1. tetragonal FeLaMg2Ba (P4/mmm), P4/mmm order: r2SCAN DOS within ~0.4 eV of E_F 0.818 states/eV per atom
2. rhombohedral LuScO3 (R-3c), on the lattice of YLuO3: r2SCAN electron band mass 0.68 m0
3. monoclinic ordered CdGeSb1.5P0.5 (C2), on the lattice of Zn2Ge2Sb3P: r2SCAN mean NN distance 2.442 angstrom, avg. NN distance at the Cd site (4 neighbors) 2.651 angstrom
4. tetragonal ZnIr4Co (P4/mmm), on the lattice of CoPt4Zn: HSE06 DOS within ~0.2 eV of E_F 0.518 states/eV per atom, spin polarization ratio near the Fermi energy -0.63 %, largest single-site spin moment (m_max) 2.256 μ_B
5. tetragonal SnS3 (P4/nmm): PET-OMAD-S (machine-learned potential) cell volume per atom 21.0 Å3/atom
6. ZrTe2 (P63mc): r2SCAN DOS within ~0.2 eV of E_F 0.252 states/eV per atom
7. cubic InPdMn2 (F-43m): PBEsol DOS within ~0.2 eV of E_F 0.657 states/eV per atom, average Fermi velocity 3.430 10⁵ m/s, spin polarization ratio near the Fermi energy -1.73 %, largest single-site spin moment (m_max) 3.598 μ_B
8. monoclinic MoTiZrO6 (Cm): PBEsol cell volume per atom 10.5 Å3/atom
9. rhombohedral ordered Mg0.8Cd0.2Se0.4Te0.6 (R3m): r2SCAN cell volume per atom 31.0 Å3/atom
10. tetragonal Ga3CuBa (I4mm): LDA DOS within ~0.2 eV of E_F 0.423 states/eV per atom
11. tetragonal Ga2NiRu2 (I4mm): LDA calculated band gap 0.00 eV
12. elpasolite ScNaCs2Cl6, +2% biaxial strain in the (001) plane: PBEsol (remark: doubtful) direction-averaged hole mass m_h (harmonic mean) 1.745 m0
13. monoclinic Hf3Y4Ge3O18 (Cm): r2SCAN (remark: doubtful) direction-averaged hole mass m_h (harmonic mean) 1.557 m0
14. PbSb2O6 (P-31m), at 2.5 GPa: MS2 cell volume per atom 14.2 Å3/atom; vs lab value: PbSb2O6 (P-31m) at ambient pressure: volume = 14.54 Å³/atom (diffraction)
15. orthorhombic SrO2 (Pnma), +1.5% biaxial strain in the (010) plane, other dimensions held: HLE17 direction-averaged hole mass m_h (harmonic mean) 2.017 m0
16. Cu4ZnGa3 (R-3m): HSE03 calculated band gap 0.00 eV